Calculated properties

When the (103) surface of DyFe2Si2 in I4/mmm is calculated with r²SCAN, the electron work function is 3.93 eV.
We ran r2SCAN+rVV10 on HoNiIn$_5$ (112) in P4/mmm (spin-restricted) and found that its electron work function is 4.20 eV.
We ran r²SCAN on Fe$_4$RhGe (001) in P4/mmm and found that its electron work function is 4.76 eV.
When the (100) surface of Y12Ni6Pb in Im-3 is calculated with r²SCAN, the electron work function is 3.11 eV.
When the (100) surface of MnFe4 in Fmmm is calculated with r²SCAN, the electron work function is 3.74 eV.
We ran r2SCAN+rVV10 on Ti$_5$Sn$_3$ (10$\bar{1}$1) in P6$_3$/mcm and found that its electron work function is 4.01 eV.
Experimentally, Co (P63/mmc) has a work function of 5 eV (UPS). When α-Co (10$\bar{1}$0) in P6$_3$/mmc is calculated with r²SCAN, the electron work function is 4.74 eV.
We ran LDA on the (100) surface of Li2Ba6Zn in Fmmm and found that its electron work function is 2.67 eV.
We ran r²SCAN on Sc$_6$MgIr$_5$ (011) in Immm and found that its electron work function is 3.23 eV.
When FeCo$_2$ (102) in P4/mmm is calculated with r²SCAN, the electron work function is 4.47 eV.
When Pr$_3$Cu$_4$Si$_4$ (110) in Immm is calculated with r²SCAN, the electron work function is 3.35 eV.
When Zr$_4$Zn$_2$O (103) in P4/mmm is calculated with r²SCAN, the electron work function is 4.15 eV.
When the (71-1) surface of BaCu2Sn2 in C2/m is calculated with r2SCAN+rVV10, the electron work function is 3.35 eV.
We ran r²SCAN on Ag$_3$ZrTe$_4$ (100) in P$\bar{4}$3m and found that its electron work function is 5.09 eV.
When the (110) surface of NaB6 in Pm-3m is calculated with PBEsol, the electron work function is 4.71 eV.
When CaNiIn$_3$ (102) in Pnma (spin-restricted) is calculated with r²SCAN, the electron work function is 3.66 eV.
We ran r²SCAN on Sc$_2$AsS (10$\bar{1}$4) in R$\bar{3}$m and found that its electron work function is 3.25 eV.
We ran r²SCAN on InTe$_2$ (001) in Cmcm and found that its electron work function is 4.36 eV.
When Ta$_3$NbB (101) in Cmcm is calculated with r2SCAN+rVV10, the electron work function is 4.70 eV.
When Nb$_6$AlSn (211) in Pm$\bar{3}$ is calculated with r²SCAN, the electron work function is 3.91 eV.
We ran r²SCAN on YPd$_2$Ge (111) in Pnma and found that its electron work function is 3.84 eV.
When Hf$_4$AlP (102) in P4/mcc is calculated with r²SCAN, the electron work function is 3.62 eV.
When Zr$_3$GaC (150) in Cmcm is calculated with r²SCAN, the electron work function is 3.50 eV.
We ran r2SCAN+rVV10 on In$_3$Se$_2$S$_2$ (10$\bar{1}$) in C2/m and found that its electron work function is 4.62 eV.